GePtS2Se2, sheet | GGA-PBEsol | lattice constant a: 3.539 Å | lattice constant b: 6.137 Å | height between the outermost atoms: 2.841 Å
monoclinic LiAg₃Cl₄ (C2/m, monoclinic) | GGA-PBEsol | calculated band gap: 1.31 eV
monoclinic LuGaO₃ (C2/m, monoclinic) | r²SCAN | calculated smallest direct gap: 3.458 eV
tetragonal TiCoGa₅ (P4/mmm, tetragonal) | GGA-PBE | density of states within about 0.4 eV of the Fermi level: 0.444 states/eV per atom
tetragonal BaTe₂S (P4̄2₁m, tetragonal) | GGA-PBEsol | calculated band gap: 0.00 eV
monoclinic CSi₂ (C2/m, monoclinic), As(Si) center (next to 1 C), 12.5% As substitution | GFN1-xTB (tight binding) (remark: doubtful: this method may have relaxed the cell to another structure than the given one) | density of states within about 0.4 eV of the Fermi level: 0.212 states/eV per atom
BaAlSiH (P3m1), Ti substituting for Al, under +0.5% of biaxial strain in the (0001) plane (on the ordered crystal's own axes), 1 in 9 | GGA-PBE (remark: doubtful) | substitution energy: 1.04 eV
Sc3AlGa4O12 (R3) | GGA-PBEsol | density: 5.120 g/cm³ | mean distance to the nearest neighbour: 1.945 Å | lattice constant a: 5.102 Å | lattice constant c: 27.30 Å | mean distance from Al to its 6 nearest neighbours: 1.960 Å | mean distance from Sc to its 6 nearest neighbours: 2.108 Å
monoclinic ZrSnS₄ (P2/m, monoclinic), nanosheet, 2-layer | DFT-LDA | cleavage energy: 0.28 J/m²
α-PbO (P4/nmm, tetragonal), nanosheet, 2-layer | DFT-LDA | cleavage energy: 0.33 J/m²
zinc-blende GaN, (110) surface plane, thickness t = 8.0 Å | HSE06@PBE | ionization potential: 6.60 eV [measured: GaN (P63mc): ionisation energy 7.5 eV (p-type; sum of electron affinity and band gap)]
trigonal Pb₃S₂Se (P3̄m1, trigonal), (101̄0) surface plane, thickness t = 11.0 Å | GGA-PBEsol | mean distance to the nearest neighbour: 2.764 Å | distance between the film's outermost nuclei: 9.445 Å | shortest distance between two atoms: 2.655 Å
cubic NaAsF₆ (Fm3̄m, cubic) | GGA-PBEsol | calculated band gap: 5.12 eV
cubic TiC, Mn(Ti) center, 1/16 substitution | GGA-PBEsol | substitution energy: 2.60 eV
HfNCl (R-3m), under +1.6% of biaxial strain in the (0001) plane (on the ordered crystal's own axes) | PBE+D3(BJ) | lattice constant a: 3.631 Å | lattice constant c: 27.34 Å [measured: unstrained HfNCl (R-3m): a = 3.577, c = 27.711 Å (single crystal, single-crystal X-ray diffraction)]
orthorhombic Mg₄AsBrCl₄ (Amm2, orthorhombic) | r²SCAN | shear modulus (Hill average): 11.51 GPa | Young's modulus (Hill average): 31.13 GPa | energy of mixing from Mg4AsCl5 and Mg4AsBr5 in the P-62m structure: 0.430 meV/atom | Poisson's ratio (Hill average): 0.352 | longitudinal speed of sound in a polycrystal: 4.420 km/s | transverse speed of sound in a polycrystal: 2.113 km/s